Computed values

Calculations on ScGa2YN4 in Pmm2 with DFT-PBEsol yield an average volume per atom of 14 Å3/atom. Calculations on tetragonal AgCd₂AlTe₄ in I-42m with DFT-r2SCAN yield an average volume per atom of 33 Å3/atom. With HSE06+D3(BJ), we obtain for orthorhombic C₂N₂Se in Cmce (under an applied pressure of 4 GPa) an average volume per atom of 16 Å3/atom. In experiments on C2N2Se (Pbca) at ambient pressure, the volume is 20.38 Å³/atom (diffraction). Calculations on rhombohedral GaS (gallium monosulfide) in R-3m (uniaxial [11-20] strain of -1.2%) with rev-vdW-DF2 yield an average volume per atom of 22 Å3/atom. When unstrained GaS (P63/mmc) is measured, the volume is 21.57 Å³/atom (diffraction). Calculations on trigonal Sn₂ZrS₄Te₂ in P-3m1 with r²SCAN+rVV10 yield an average volume per atom of 26 Å3/atom. Calculations on orthorhombic Lu₉ZnGa₂ in Cmmm with HISS yield an average volume per atom of 26 Å3/atom. Calculations on rhombohedral HgS (mercuric sulfide) in R3m with Stillinger-Weber (force field) yield an average volume per atom of 25 Å3/atom. In the lab, HgS (F-43m) shows a volume of 25.05 Å³/atom (diffraction). With mBEEF, we obtain for trigonal Ti₆CO₂ in P-31m an average volume per atom of 12 Å3/atom. With r²SCAN0+SOC, we obtain for hexagonal CsZnP in P-6m2 an average volume per atom of 28 Å3/atom. Calculations on triclinic Y₃GaSe₄S₂ in P1 (ε_biax = +1.2% in the (001) plane) with DFT-r2SCAN yield an average volume per atom of 25 Å3/atom. With DFT-PBEsol, we obtain for Tl4F3Br in Pmmm an average volume per atom of 25 Å3/atom. With DFT-r2SCAN, we obtain for triclinic InGaAl₁₀N₁₀As₂ in P1 an average volume per atom of 12 Å3/atom.